GGA-PBE predicts that spinel cadmium thiochromite (space group Fd-3m) ((001) biaxial strain, ε∥ = +1%, ε⊥ = 0) has a net magnetization of 0.86 μB/atom. In experiments on unstrained CdCr2S4 (spinel, Fd-3m), the saturation moment per atom is 0.86 μB.

PBE+U gives the calcium magnesium iron oxide CaMgFe4O8 (space group Pmn2_1) a net magnetization of 0.00 μB/atom.

GGA-PBE predicts that intermetallic CoNi2Fe2 (space group I4/mmm) has a net magnetization of 1.69 μB/atom.

r²SCAN predicts that the cobalt nickel titanium oxide CoNiTi2O6 (space group R3) (+1.2% axial strain in the [0001] direction) (remark: not the ground state) has a net magnetization of 0.50 μB/atom.

GGA-PBEsol gives the manganese molybdenum nitride MnMoN2 (space group P6_3/mmc) a net magnetization of 0.55 μB/atom.

GGA-PBE predicts that L10 NiFe (space group P4/mmm) has a net magnetization of 1.63 μB/atom. As measured, Fe0.5Ni0.5 (alloy, Fm-3m) has a saturation moment per atom of 1.69 μB (experimental value quoted from Swartzendruber et al.).

GGA-PBEsol predicts that Sb2RuFeO6 (space group C2/m) (at 20 GPa) (remark: doubtful) has a net magnetization of 0.22 μB/atom.

GGA-PBE predicts that intermetallic NiPd (space group R-3m) has a net magnetization of 0.52 μB/atom.

HSEsol predicts that MnCoOS (space group Cm) has a net magnetization of 0.00 μB/atom.

GGA-PBE predicts that intermetallic Fe2IrPd (space group P4/mmm) ((001) biaxial strain, ε = +0.8%) has a net magnetization of 0.00 μB/atom.

GGA-PBEsol predicts that the manganese zinc fluoride Mn3ZnF8 (space group P-42m) has a net magnetization of 0.42 μB/atom.

LDA gives the platinum rhenium selenide PtReSe4 (space group P3m1) (P = 4.5 GPa) a net magnetization of 0.15 μB/atom.

GGA-PBE predicts that the tungsten vanadium oxide WVO4 (space group Pmn2_1) ((010) biaxial strain, ε = -1.5%) has a net magnetization of 0.28 μB/atom.

PW91 gives RhCo (space group Pm-3m) (remark: not the ground state) a net magnetization of 1.42 μB/atom.

WC predicts that PtPdNi2 (space group R3m) (on the lattice of FePdNi2) has a net magnetization of 0.45 μB/atom.

GGA-PBEsol predicts that FeVN2Br2 (space group P-6m2) has a net magnetization of 0.75 μB/atom.